How well do first-principles methods describe Y4O(NO3)(OH)9 (P21)?

Volume: calculated: r2SCAN 10.11 Å³/atom | lab: 10.11 Å³/atom (diffraction)